Simulation summary

According to PBE, the Zn₂CdO₃(112̄0) surface (space group P3m1) (8.4 Å film) has an EA of 4.87 eV.

At the r²SCAN level, Ni₃CoFe₈Mn₄ (space group I4mm) shows a density ρ of 7.785 g/cc, an average distance from each atom to its closest neighbor of 2.471 Å, a length of lattice vector a of 5.698 Å, a c-axis length of 11.85 Å, an average distance from Co to its 8 nearest neighbors of 2.478 Å and an average distance from Ni to its 8 nearest neighbors of 2.496 Å.

According to PBEsol+D3, Na₃Cl₂Br (space group P6̄m2) has an average volume per atom of 23.1 Å³/atom.

At the rev-vdW-DF2+U level, CoMgO₂ (space group Pc) shows a largest local magnetic moment (spin contribution) of 2.696 Bohr magnetons.

At the r²SCAN level, NaH (space group Fm-3m) shows an average volume per atom of 13.7 Å³/atom. Measurements on it find a volume of 14.53 Å³/atom (diffraction).

According to LDA, Cs2AgBiBr6 (space group P4/mmm) has an E_form of -1.36 eV per atom.

At the PBE level, GeSnO4 (space group P21/c) shows a bulk modulus of 181 GPa.

According to AM05, carbon replacing nitrogen (C_N) in B1 zirconium mononitride (1 in 16) has a DOS near EF (about ±0.4 eV) of 0.320 states/eV per atom.

At the r2SCAN+rVV10 level, a two-dimensional structure of Bi₃SbTe₆ (space group Cm) (2 layers) (remark: doubtful) shows a valence band maximum below the vacuum level of 5.15 eV.

At the PBEsol level, the Al₂CoRu(110) surface (space group P4/mmm) (4.1 Å film) shows a specific surface energy of 2.59 J m-2.

According to rev-vdW-DF2, a two-dimensional structure of FeCl₂ (iron(II) chloride) (space group R3̄m) (3 layers) has an energy of cleavage of 0.24 J m-2.

At the MACE-MPA-0 (machine-learned potential) level, Mg2SiGeO6 (space group R3) shows an arithmetic mean of the Voigt and Reuss shear moduli of 104.0 GPa, a VRH-averaged elastic modulus E of 261.4 GPa, a highest zone-center phonon frequency of the computed cell of 740.9 cm-1, a ΔH_mix relative to MgGeO₃ (R32) and MgSiO₃ (R32) of 0.037 meV per atom, a Poisson's ratio (Voigt–Reuss–Hill average) of 0.257 and a polycrystalline longitudinal sound velocity of 8.593 km s⁻¹.

According to r²SCAN, a neutral cadmium vacancy (V_Cd) (site 1 of 2) in ordered Cd₀.₇₅Mg₀.₂₅Se (space group R3̄m) (32-atom cell) has a DOS near EF (about ±0.4 eV) of 0.479 states/eV per atom.

According to LDA, germanium replacing phosphorus (Ge_P) in HfMgP₂ (space group R3̄m) (1 in 14) has a DOS near EF (about ±0.4 eV) of 0.247 states/eV per atom.

According to PET-OMAD-S (machine-learned potential), VNb₃ (space group Fm3̄m) has a polycrystalline shear wave velocity of 1.457 km s⁻¹ and a θD from elastic constants of 194.2 K. As measured, Nb0.75V0.25 (alloy, Im-3m) has a Debye temperature of 278 K (calorimetric).

According to PBEsol, a neutral krypton interstitial (Krᵢ) in ZrO₂ (zirconium oxide) (space group Ccce) (under +2% of biaxial strain in the (110) plane, 24-atom cell, Zr-rich) has a ΔEf of 7.96 eV.